Computed values

According to DFT-PBEsol, AlN [F-43m] (at 6 GPa) has a volume of 10.3 A^3/atom. As measured, AlN (P63mc) at ambient pressure has a volume of 10.43 Å³/atom (diffraction). According to rev-vdW-DF2, SbS2 [C2/m] ((001)-plane biaxial strain: +1.5%) has a calculated smallest valence-to-conduction band gap at the same k-point of 1.037 eV. According to PET-OMat-S (machine-learned potential), Cr7Ge [Pm-3] has a volume of 11.8 A^3/atom. At the DFT-PBEsol level, RhCo3Al4 [P4/mmm] (+0.75% axial strain in the [001] direction) shows a N(E) within ~0.2 eV of EF of 0.510 states/eV per atom, an E_strained − E_unstrained of 0.450 meV/atom and a uniaxial stress (+ tensile, − compressive) of 1.827 GPa. According to DFT-r2SCAN, ZrTiNi2Au2Al2 [P3m1] has a N(E) within ~0.2 eV of EF of 0.483 states/eV per atom. At the DFT-HSE06 level, Rb3NbSe3Te [Cm] (ordering with Cm symmetry, 53% of pairs unlike) shows a total energy with respect to the R3m-ordered phase of -0.001 meV/atom. According to DFT-PBEsol, SnSe [Pm-3m] has a volume of 23.3 A^3/atom. When SnSe (Fm-3m) is measured, the volume is 27.27 Å³/atom (diffraction). At the DFT-r2SCAN level, V4MnIr5 [P4/mmm] shows a density of 14.54 g cm⁻³, a mean nearest-neighbour (NN) spacing of 2.636 Å, a lattice parameter a of 2.796 Å, a length of lattice vector c of 17.82 Å and an average of the 12 shortest interatomic distances from the Mn site of 2.742 Å. According to CHGNet 0.3.0 (machine-learned potential), VTaSiC3 [P3m1] has a volume of 12.0 A^3/atom. At the DFT-PBEsol level, NiCu [P3m1] (at 4 GPa) shows a N(E) within ~0.2 eV of EF of 1.130 states/eV per atom, an average electron speed at the Fermi level of 2.522 10⁵ m/s, a spin polarization near the Fermi level of -60.13 % and a largest on-site spin moment of 0.411 Bohr magnetons. At the PBEsol+DMFT level, NbCrMo2C2N2 [P-3m1] shows a largest paramagnetic-state d-shell local moment at long times of 0.147 Bohr magnetons, a largest equal-time local magnetic moment of any d shell of 1.912 Bohr magnetons and a mass enhancement m*/m of 1.159. According to DFT (LDA), MoCo5Al2 [R-3m] (remark: doubtful: the run may have ended in a false, metastable or unconverged electronic or spin state) has a N(E) within ~0.2 eV of EF of 1.861 states/eV per atom, a spin polarization near the Fermi level of 10.46 % and a largest on-site spin moment of 0.740 Bohr magnetons. At the DFT-PBEsol level, NaCrS2 [P-3m1] (with the lattice vectors of NaRhS2) shows a bulk modulus B of 65 GPa. According to LAK, TiPt [R-3m] (remark: doubtful: it includes the strain energy of another functional's geometry) has an E_f of -0.58 eV atom⁻¹. At the DFT-PBEsol level, Ba3Zn6Al3SiGe2 [C2] shows a density of 5.599 g cm⁻³, a mean nearest-neighbour (NN) spacing of 2.735 Å, a lattice parameter a of 6.152 Å, a lattice parameter b of 11.04 Å, a length of lattice vector c of 9.686 Å and a β (conventional cell) of 107.5 degrees. According to HISS, InGaMgO4 [R3m] has a volume of 11.4 A^3/atom.